Hf$_2$PbSiO$_8$ (I$\bar{4}$m2); HSEsol; calculated smallest direct gap 3.798 eV
GeO$_2$ (P4$_1$2$_1$2); PW91 (remark: doubtful: it includes the strain energy of another functional's geometry); formation enthalpy -1.6 eV per atom; vs experimental value: GeO2 (amorphous): formation enthalpy = -128.3 kcal/mol (298 K, glass)
FeAg$_3$ (Pm$\bar{3}$m); GGA-PBE (remark: not the ground state); average volume per atom 17 Å³ per atom
chalcopyrite CdSiAs$_2$ (I$\bar{4}$2d); r²SCAN (remark: without LO-TO splitting); highest Γ-point phonon frequency 386 cm-1
Ag$_5$CuSn$_6$ (P$\bar{3}$m1); GGA-PBEsol; lowest zone-center optical phonon frequency (negative if imaginary) 37.69 cm-1
Pb4SnS2Te3 (C2/m), +1% biaxial strain in the (001) plane, other dimensions held; PET-OMat-S (machine-learned potential); strain-induced change in total energy 1.975 meV per atom; ⟨σ$_∥$⟩ (tension positive) 0.975 GPa
Sc$_4$YAlN$_6$ (C2); GGA-PBE (remark: doubtful); static relative permittivity 124
Cu$_2$AlGaO$_4$ (P$\bar{3}$m1); MACE-MPA-0 (machine-learned potential); arithmetic mean of the Voigt and Reuss shear moduli 64.24 GPa; isotropic Young's modulus in the Voigt–Reuss–Hill (VRH) scheme 168.8 GPa; elastic stiffness c11 232.9 GPa; elastic stiffness c12 79.46 GPa; elastic stiffness c13 86.84 GPa; elastic stiffness c33 445.0 GPa
ZrSn$_3$S$_8$, freestanding sheet, under an in-plane biaxial strain of -2.4%; LDA; effective mass of electrons 0.33 mₑ
NiAgCu$_2$ (R$\bar{3}$m); PET-OMat-S (machine-learned potential); incompressibility 136 GPa
Ta$_2$NbC$_3$ (P$\bar{6}$), lattice parameters set to Ta$_2$NbN$_3$ values; r²SCAN; DOS within ~0.2 eV of E$_F$ 0.634 states/eV per atom
HfTiSbP (P$\bar{3}$m1), P3m1 atomic arrangement with 10% mixed pairs; SevenNet-l3i5 (machine-learned potential); average volume per atom 19 Å³ per atom
SiC (Pm); GGA-PBE; average volume per atom 11 Å³ per atom; vs experimental value: SiC (51-layer polytype, R3m): volume = 10.34 Å³/atom (diffraction)
Ba$_2$SnZrO$_6$ (P4/mmm); SevenNet-0 (machine-learned potential) (remark: without LO-TO splitting); highest Γ-point phonon frequency 669 cm-1
NaZnAs (P4/nmm), biaxially strained by +2.25% in the (001) plane; HSE06@PBE; calculated band gap 1.1 eV
InGa$_2$AlS$_6$ (R3); GGA-PBE; calculated smallest direct gap 0.957 eV